formula  symmetry  system  theory  remark  result  experiment
Mo5 N8 W3  No. 187  uniaxial strain ∥ [0001]: -0.75%  DFT-PBEsol  -  density of states within about 0.4 eV of the Fermi level 0.381 states/eV per atom; energy relative to the unstrained cell 1.293 meV/atom; uniaxial stress, positive in tension -5.358 GPa  -
Ge2 Pt3 Si1 Ti3  No. 119  +3% (001) biaxial strain  PET-OMAD-S (machine-learned potential)  -  energy relative to the unstrained cell 18.00 meV/atom; mean in-plane stress, positive in tension 5.739 GPa  -
beta-H2CoO2  -  (0001) plane strained biaxially by +1.6%, remaining dimensions unchanged  optB88-vdW  -  net moment 0.60 μB/atom  -
Fe2 Re1 Si1  No. 225  -  DFT-PBEsol  -  lowest optical phonon at the zone centre (negative if imaginary) 178.4 cm⁻¹  -
R8 Si  No. 148  -  GFN1-xTB (tight binding)  -  volume 19.9 Å³/atom  Si (Fd-3m): volume 20.02 Å³/atom (300 K, diffraction)
A15 Mo3Os  -  +2.4% (001) biaxial strain  DFT-PBEsol  without LO-TO splitting  top optical phonon 276 cm-1  -
Mo1 W2  No. 69  -  MACE-MPA-0 (machine-learned potential)  -  volume 15.9 Å³/atom  -
Al1 Cu2 Ga1 O4  No. 44  -0.5% (001) biaxial strain  DFT-PBEsol  -  calculated band gap 1.51 eV  unstrained CuAl0.5Ga0.5O2 (alloy, R-3m): band gap 2.84 eV (optical absorption)
As1 Ba1 P1 Sn2  No. 99  -  hybrid DFT (HSE06)  -  calculated band gap 0.00 eV  -
RuCuAl  F-43m  -  DFT (r2SCAN)  -  volume 15.8 Å³/atom  -
Fe2 Mn3 Ni5  No. 123  +1.5% (001) biaxial strain  DFT-PBE  -  calculated band gap 0.00 eV  -
Bi2 Cd2 Se5  No. 164  -  rev-vdW-DF2  -  elastic constant C33 52.09 GPa; elastic constant C44 24.12 GPa; Poisson's ratio (Hill average) 0.272  -
Hf1 Nb3 O8  No. 71  -  DFT-PBE  doubtful: it includes the strain energy of another functional's geometry  energy of formation -2.69 eV/atom  -
Cd3 Mg1 S2 Se2  No. 35  -  MACE-MPA-0+D3(BJ) (machine-learned potential)  -  volume 26.3 Å³/atom  -
C2 Hf1 N3 Ti4  No. 160  -0.5% (0001) biaxial strain  GFN1-xTB (tight binding)  -  volume 9.7 Å³/atom  -
Al1 Cu1 O2  No. 156  -  SevenNet-0 (machine-learned potential)  -  energy of formation -1.66 eV/atom  -
Ag1 Ca2 Ga1  No. 38  -  DFT-PBEsol  -  density of states within about 0.2 eV of the Fermi level 0.811 states/eV per atom; mean Fermi velocity 4.080 10⁵ m/s  -
YCuNi4  Cmmm  -  DFT-PBE  -  volume 13.8 Å³/atom  -
Mn2SnSi  P-6m2  -  PET-OMat-S (machine-learned potential)  -  energy of formation -0.06 eV/atom  -
Au2 Br1 Cl1  No. 166  -  revPBE  -  calculated band gap 0.00 eV  -
Se4 Ta3 Te4 W1  No. 156  -  rVV10  doubtful  density of states within about 0.4 eV of the Fermi level 0.599 states/eV per atom  -
Al2 Ga1 N4 Sc1  No. 99  -  DFT (r2SCAN)  doubtful: it includes the strain energy of another functional's geometry  energy of formation -1.21 eV/atom  -
2H-GaSb  -  -  DFT-PBEsol  -  lowest optical phonon at the zone centre (negative if imaginary) 34.42 cm⁻¹  -
K5 Rb1 S6  No. 38  -3% (100) biaxial strain  PET-MAD-S 1.6 (machine-learned potential)  -  energy relative to the unstrained cell 7.035 meV/atom; mean in-plane stress, positive in tension -1.200 GPa  -
Hf1 Se2  No. 164  fixed HfS2 cell  DFT (LDA)  -  density of states within about 0.2 eV of the Fermi level 0.158 states/eV per atom; mean Fermi velocity 4.269 10⁵ m/s  -
Mg1 O4 Zn3  No. 156  +2.4% (0001) biaxial strain  DFT-PBEsol  -  lattice constant a 3.329 Å; lattice constant c 20.16 Å; density 4.883 g/cm³; mean distance to the nearest neighbour 1.991 Å; shortest distance from O to its first shell of neighbours 1.984 Å; longest distance from O to its first shell of neighbours 2.005 Å  -
As1 Ga2 P1  No. 8  -  DFT-PBEsol  -  shortest distance from P to its first shell of neighbours 2.344 Å; longest distance from P to its first shell of neighbours 2.371 Å  -
Co2 Sn1 Zn1  No. 123  (001)-layered antiferromagnetic order  DFT-PBEsol  -  lattice constant a 3.027 Å; lattice constant c 5.674 Å; density 9.645 g/cm³; mean distance to the nearest neighbour 2.552 Å  -
Co2 F9 Mg1 Na3  No. 123  -  PBE+U  -  largest spin moment on one atom 2.800 μB  -
Hf1 O4 Ti1  No. 47  -  DFT-PBEsol  -  calculated band gap 1.91 eV  Hf1 O4 Ti1 (orthorhombic, Pbcn): optical gap 3.42 eV (film, annealed, indirect allowed transition, XPS Hf:Ti 0.38:0.62, optical absorption)
Al2 Ga1 N3  No. 21  at a pressure of 2.5 GPa  PET-OMat-S+D3(BJ) (machine-learned potential)  -  volume 10.6 Å³/atom  -
Ca2 O6 Pb1 Sn1  No. 87  -  DFT-PBE  doubtful  hole mass (harmonic mean over directions) 2.085 m_e  -